At the PBE level, a substitutional Co impurity at the Ga site in ordered In0.5Ga0.5N in P-4m2 (doped at 1 in 8, biaxially strained by -2% in the (001) plane) (remark: doubtful) shows a substitution energy of 2.7 eV.
According to PET-OMat-S (machine-learned potential), Pd2PtCo3O6 in C2/m has an energy of mixing from PdCoO2 and PtCoO2 in the R-3m structure of 1.828 meV/atom.
According to HSE06@PBE, a (110) surface slab of HfSnS4 (~8 Å slab cut parallel to the {100} planes of the cubic parent structure) has a theoretical band gap of 1.8 eV.
According to revPBE, a (100) slab of TiWO5 in Pmn2_1 (7.6 Å thick film) has an ionization energy of 6.7 eV.
At the LDA level, a 2D sheet of VSe2 in P-3m1 (4-layer) (remark: not the ground state; doubtful) shows a work function of 5.3 eV. Measurements on VSe2 (P-3m1) find a work function of 5 eV (film, 1 layer, 300 K, synchrotron photoemission).
According to PBEsol, a (010) slab of monoclinic KO3Cl (5.6 Å thick film) has a surface energy of 0.2 J/m².
At the PBE level, a neutral Al vacancy (site 1 of 2) in Al2BAs3 in P3m1 (24-atom cell, from the pure elements) (remark: doubtful: it includes the strain energy of another functional's geometry) shows a formation energy of 2.3 eV.
At the r2SCAN level, Ti7Nb3Si6 in P-62m shows a lattice constant a of 7.484 Å and a lattice constant c of 5.103 Å.
At the PBEsol level, a (001) slab of rock-salt HfC in Fm-3m (11.5 Å thick film) shows a surface energy of 2.0 J/m². In the lab, HfC (phase not stated) shows a mean surface energy of 2.13 J/m² (1723 K, multiphase equilibrium).
At the PBEsol level, TiAu2 in I4/mmm shows a density of states within about 0.2 eV of the Fermi level of 0.620 states/eV per atom, a mean Fermi velocity of 2.043 10⁵ m/s, a spin polarisation near the Fermi level of 30.09 % and a largest spin moment on one atom of 0.223 μB.
At the LDA level, rock-salt TiN in Fm-3m (remark: doubtful: it includes the strain energy of another functional's geometry) shows a formation energy of -2.2 eV per atom. As measured, TiN (Fm-3m) has a formation enthalpy of -336 kJ/mol (NaCl type, 298 K).
At the PBEsol level, a substitutional Se impurity at the Cl site in Na2HCl in C2/m (+0.5% equibiaxial strain in (10-10) ∥ cubic {211}, replacing 1 in every 9) shows a theoretical widest gap near the Fermi level of 3.223 eV and a theoretical gap between filled and empty levels of 0.111 eV.
According to PBEsol, a substitutional Cu impurity at the Zn site (site 2 of 2) in 4H-ZnS in P6_3mc (doped at 1 in 16, biaxially strained by +1.6% in the (0001) plane) has a substitution energy of 1.7 eV.
According to rev-vdW-DF2, TiS2 in P6_3/mmc has a lattice constant a of 3.331 Å, a lattice constant c of 11.88 Å, a density of 3.259 g/cm³, a mean distance to the nearest neighbour of 2.440 Å and a mean spacing of the layers of 5.938 Å. Experimentally, TiS2 (P-3m1) has a density of 3.21 g/cm³ (polycrystal).
At the PBE level, a (001) surface slab of WSi2 (thickness: approx. 12 Å) shows a density of states within about 0.2 eV of the Fermi level of 0.506 states/eV per atom.
At the PBE+D3(BJ) level, ordered In0.25Ga0.75Se0.75S0.25 in P3m1 shows an elastic constant C13 of 10.60 GPa, an elastic constant C33 of 37.72 GPa and an elastic constant C44 of 9.20 GPa.
According to PBE, the (010) surface of Ga3As2Sb in Imm2 (6.3 Å film) has a surface energy of 0.6 J/m².
According to LDA, a (11-20) slab of Cd3SeTe2 in P3m1 (6.7 Å thick film) has a theoretical band gap of 1.4 eV.
According to HSE06@PBE, a (11-20) slab of ordered Ga0.5Al0.5N in P3m1 (6.3 Å thick film) has an ionization energy of 6.7 eV.
According to PET-OMat-S (machine-learned potential), Bi substituting for Ge in Ge3N4 in I-43d (1 in 12) has a substitution energy of 3.8 eV.
At the HSE06@PBE level, a (110) slab of Li4C2PN3 in Amm2 (8.0 Å thick film) shows a theoretical band gap of 4.0 eV.
According to PBE+rVV10L, a (010) slab of VWSi4 in Cmmm (7.8 Å thick film) has a theoretical band gap of 0.0 eV.
At the PBEsol level, a neutral Si vacancy (next to 6 Si, 4 Ti and 2 Zr) in ZrTi3Si8 in Amm2 (36-atom cell) shows a density of states within about 0.4 eV of the Fermi level of 0.307 states/eV per atom.
At the PBE level, scheelite LaNbO4 shows a lattice constant a of 5.435 Å, a lattice constant c of 11.74 Å, a density of 5.665 g/cm³, a mean distance to the nearest neighbour of 1.983 Å and a shortest distance between two atoms of 1.875 Å. In experiments on LaNbO4 (monoclinic, C2/c), the density is 5.906 g/cm³ (powder, X-ray density, XRD unit cell).